First-principles data

Calculations on zinc-blende GaAs [F-43m] (-2.4% biaxial strain in the (001) plane) with PET-OMat-S (machine-learned potential) yield an average volume per atom of 23.2 Å³/atom. Experiment gives unstrained GaAs (F-43m) a volume of 22.59 Å³/atom (diffraction). With PBE, we obtain for ZnAl2Se4 [I-42m, tetragonal] an average volume per atom of 24.7 Å³/atom. In experiments on ZnAl2Se4 (I-4), the volume is 23.58 Å³/atom (diffraction).